tetragonal Ba9SrCa2 [P4/mmm], point defect O_i^{0}, pure-element reservoirs, 24-atom supercell | MACE-MPA-0 (machine-learned potential) | formation energy: -5.1 eV
trigonal In5GaAs3Sb3 [P3m1], point defect V_In^{0} (site 4 of 5), 36-atom simulation cell | r²SCAN | average displacement of first-nearest-neighbor atoms away from the defect site: -0.212 Å | largest host-atom relaxation distance: 0.385 Å
(1 1 1)-oriented cubic Ba2MgH6 surface [Fm-3m], thickness t = 13.8 Å | rev-vdW-DF2 | calculated energy band gap: 2.4 eV
hexagonal Ti3Al [P63/mmc] | HSE06 | calculated E_LUMO − E_HOMO: 0.000 eV
hexagonal ordered Si0.5Ge0.5 [P-6m2], point defect Sn_Ge (site 1 of 3), 1 out of 24 | optB88-vdW (remark: doubtful: it includes the strain energy of another functional's geometry) | substitution energy E_sub: 0.4 eV
WC-type NbN | HSE06 | N(E) within ~0.4 eV of E_F: 0.053 states/eV per atom
cubic Rh2CuGe [Fm-3m], point defect Cu_Ge^{0}, pure-element reservoirs, 32-atom supercell | OFR2 (remark: doubtful: it includes the strain energy of another functional's geometry) | formation energy: 1.5 eV
(1 1 0)-oriented orthorhombic CdTe surface [Pbca], thickness t = 9.0 Å | HSE06 | ionization potential (IP): 6.0 eV; vs experiment: CdTe (F-43m): ionisation energy = 5.78 eV ((110) face)